DFT results

compound  space group  case  method  remark  result  experimental value
Ti3SnO8  C222  -  DFT (LDA)  -  V/N 12 Å³/atom  -
cubic CuSnBi  F-43m  -  DFT-HSE06  doubtful: it includes the strain energy of another functional's geometry  heat of formation 0.1 eV per atom  -
cubic V6PtAl  Pm-3  -  PET-MAD-S 1.6 (machine-learned potential)  -  bulk modulus K 177 GPa  -
rhombohedral HgMg3S3Se  R3m  -  DFT-HSE06  -  theoretical Eg^dir 2.090 eV  -
hexagonal AgMgZn4  P-6  -  MACE-MPA-0 (machine-learned potential)  doubtful: the cell and its end members may not have kept one structure  ΔE_mix vs. P-62m AgZn5 and P-62m AgMg5 -40.02 meV/atom  -
tetragonal MgCrO2  P4/mmm  -  BLYP  not the ground state  theoretical Eg 0.0 eV  -
rhombohedral In2Al3As2Sb3  R3m  -4.5% biaxial strain parallel to (0001)  DFT-PBEsol  -  total energy per atom referenced to zero strain 45.40 meV/atom; average in-plane normal stress (+ tensile, − compressive) -5.939 GPa  -
NaMnSb  P4/nmm  -1.5% uniaxial strain along [100]  DFT (LDA)  -  maximum atom-resolved spin moment 4.482 Bohr magnetons  unstrained NaMnSb (P4/nmm): ordered moment = 4.08 μB (powder, for Mn, 24 K, neutron diffraction)
Ga2InB2P5  Cm  -  DFT-PBEsol  -  bulk modulus K 98 GPa  -
tetragonal LaCoNiAs2  I-4m2  under uniaxial strain of -3% in the [001] direction  DFT (LDA)  -  net magnetization 0.1 μB per atom  -
orthorhombic La2CuGa  Pmm2  -  DFT-PBEsol  -  V/N 23 Å³/atom  -
monoclinic SnTaNbO6  Cm  -  DFT-HSE06  -  V/N 15 Å³/atom  -
tetragonal Zr3V3C5N  P4/mmm  with the lattice vectors of Ti3V3C5N  DFT-PBEsol  -  near-Fermi-level density of states (DOS, window half-width ≈ 0.4 eV) 0.431 states/eV per atom  -
monoclinic Pt5Ge  C2/m  -  vdW-DF3-opt1  doubtful: it includes the strain energy of another functional's geometry  heat of formation -0.1 eV per atom  -
Lu2PtAl  Amm2  -  AM05  -  near-Fermi-level density of states (DOS, window half-width ≈ 0.2 eV) 0.841 states/eV per atom; ⟨vF⟩ 2.894 10⁵ m/s  -
orthorhombic B2NP  Pmn21  6 GPa  DFT-HSE06  -  theoretical Eg^dir 1.620 eV  -
orthorhombic In2Al2AsSb3  Pmm2  -  DFT (LDA)  -  V/N 29 Å³/atom  -
tetragonal Zr5Co4Cu  P4/mmm  -  PET-OMat-S (machine-learned potential)  -  single-crystal elastic constant C44 33.87 GPa; ν (Hill average) 0.373; longitudinal sound speed in the polycrystalline material 4.773 km/s; aggregate shear-wave velocity VS 2.150 km/s; θD from elastic constants 283.9 K  -
orthorhombic TaSi3CGe3  Pmm2  -  GFN1-xTB (tight binding)  -  lowest Γ-point phonon frequency excluding acoustic modes (imaginary reported as negative) 32.18 1/cm  -
MgMo2O4  Fd-3m  at 6 GPa  WC  -  near-Fermi-level density of states (DOS, window half-width ≈ 0.4 eV) 0.457 states/eV per atom  -
baddeleyite-type titanium dioxide  P21/c  +3% biaxial strain parallel to (001)  DFT-HSE06  doubtful: it relaxed to a cell whose proportions differ from the given one's by over 8%  theoretical Eg 4.2 eV  TiO2 (TiO2(B)): band gap = 3.0 eV (n-type)
triclinic Al4Te3SeAt4  P1  -  DD-PBE0  -  theoretical Eg^dir 2.350 eV  -
orthorhombic Ba2Pd2SiGe5  Amm2  under +2.4% shear between [010] and [100]  DFT-HSE06  -  theoretical Eg 0.0 eV  -
La3Zn2Si  P4/mmm  -  SG4  -  V/N 25 Å³/atom  -
tetragonal Hf2IrAg  P4/mmm  -  rMS-RPBEl  -  V/N 18 Å³/atom  -
trigonal WReS3Te  P3m1  -  rMS-RPBEl  -  near-Fermi-level density of states (DOS, window half-width ≈ 0.2 eV) 0.377 states/eV per atom  -
tetragonal SrZnAsF  P4/nmm  with the lattice vectors of BaZnAsF  HSE06@PBE  -  theoretical Eg 1.4 eV  -
monoclinic CaSnS2  P21/m  with the lattice vectors of SrSnS2  DFT-HSE06  -  theoretical Eg 1.0 eV  -
Ti2V2Ru  R-3m  -  MACE-MPA-0 (machine-learned potential)  -  shear modulus (VRH average) 38.57 GPa; Hill-averaged Young's modulus 106.3 GPa; single-crystal elastic constant C11 197.4 GPa; single-crystal elastic constant C12 94.38 GPa; single-crystal elastic constant C13 128.0 GPa; single-crystal elastic constant C33 236.5 GPa  -
trigonal In2Ga4P3As3  P3m1  -  DFT-HSE06  doubtful: it includes the strain energy of another functional's geometry  heat of formation -0.4 eV per atom  -
rhombohedral K4BeBi2  R-3m  -  WC  -  heat of formation -0.3 eV per atom  -
CuPd2  I4/mmm  -  DFT-PBEsol  -  single-crystal elastic constant C13 171.0 GPa; single-crystal elastic constant C33 219.4 GPa; single-crystal elastic constant C44 96.89 GPa; ν (Hill average) 0.357; longitudinal sound speed in the polycrystalline material 4.903 km/s; aggregate shear-wave velocity VS 2.312 km/s  -